[PET-OMat-S (machine-learned potential)] 211 MAX phase Zr2AlC: volume = 17.4 Å³/atom
[PBEsol] WGeSi in I4mm, -1% biaxial strain in the (001) plane: volume = 13.9 Å³/atom
[PBEsol] LiC in Fm-3m: volume = 9.3 Å³/atom; vs experimental value: LiC (Immm): volume = 11.99 Å³/atom (diffraction)
[MEAM (force field)] MnCoNi6 intermetallic in P4/mmm, -1% uniaxial strain along [001]: volume = 11.1 Å³/atom